First-principles data

Formula	Symmetry	Case	Functional	Remark	Atomic volume [Å^3/atom]	observed
Nowotny–Juza LiZnN	-	-	HSE06	-	10	volume 9.67 Å³/atom (diffraction)
Rb₅Li₆B₁₁O₂₂	C2	-	optB88-vdW	-	12	volume 12.34 Å³/atom (153 K, diffraction)
Hf₂SnC MAX phase	P6₃/mmc	-	rev-vdW-DF2	-	17	-
orthorhombic perovskite TbFeO₃	-	-	r2SCANh	-	11	volume 11.39 Å³/atom (diffraction)
LuCoC₂	Amm2	-	vdW-DF2	-	12	-
CsCdAuS2	Cmme	-	r2SCAN+D3	-	28	volume 27.93 Å³/atom (diffraction)
GdAg₂	I4/mmm	-	HSE06+D3	-	21	volume 21.84 Å³/atom (diffraction)
Mg₄Nb₂O₉	P3̄c1	-	revPBE	-	11	volume 10.79 Å³/atom (diffraction)
alpha-LiFePO₄	-	-	PBE	-	11	volume 10.40 Å³/atom (293 K, diffraction)
L12 FePd₃	-	-	PBE0	-	14	-
LuSi	Cmcm	-	PET-OMATPES (a learned potential that was trained on r2SCAN), at its own relaxed structure and not DFT's	-	20	-
half-Heusler HfPtSn	-	-	rev-vdW-DF2	-	21	volume 20.94 Å³/atom (diffraction)
alpha-Li₂O	-	geometry: r2SCAN	AFQMC	in a supercell of 12 atoms, carried to the infinite crystal by the RPA	8	volume 8.18 Å³/atom (diffraction)
Cs₂AgVS₄	Fddd	-	r²SCAN	-	32	volume 30.87 Å³/atom (diffraction)
Ba₃Ho₂P₄S₁₆	Pbcn	-	AM05	-	25	volume 24.58 Å³/atom (293 K, diffraction)
Ba₅In₄Te₄S₇	Imm2	-	r²SCAN	-	32	volume 31.43 Å³/atom (293 K, diffraction)
Co₂VGa	Fm3̄m	-	r²SCAN	-	12	volume 12.08 Å³/atom (diffraction)
Heusler Pd2HfAl	Fm-3m	-	r2SCAN-L	-	16	-
Heusler Ru₂MnSi	Fm3̄m	-	PBE0	-	13	-
rocksalt YN	Fm3̄m	-	rev-vdW-DF2	-	15	volume 14.65 Å³/atom (diffraction)
SrGeO3	Pm-3m	-	revPBE+D3	-	11	SrGeO3 (C2/c): volume 15.91 Å³/atom (293 K, diffraction)
Re₂O₇	P2₁2₁2₁	-	BLYP	it relaxed far from the starting structure	27	volume 14.38 Å³/atom (diffraction)
srebrodolskite (Ca₂Fe₂O₅)	-	-	revTPSS	-	12	volume 12.40 Å³/atom (diffraction)
ZrNiSn half-Heusler	-	-	r2SCAN0	-	19	volume 19.04 Å³/atom (diffraction)
LiOH	P4/nmm	-	PBEsol	-	9	volume 9.08 Å³/atom (diffraction)
lakargiite (CaZrO₃)	-	-	HSE06	-	13	volume 12.87 Å³/atom (diffraction)
Na₂O	Fm3̄m	-	PBEsol	-	14	volume 14.25 Å³/atom (diffraction)
honeycomb Na₂IrO₃	-	-	LAK	-	11	-
orthorhombic Fe₇C₃	Pnma	-	vdW-DF3-opt2	-	9	volume 9.31 Å³/atom (diffraction)
δ-TiH2	Fm-3m	-	SCAN	-	7	volume 7.42 Å³/atom (diffraction)
rhombohedral B4C	R-3m	-	HSE06	-	7	-
B2 HfRh	-	-	r2SCAN+rVV10	-	17	volume 16.80 Å³/atom (diffraction)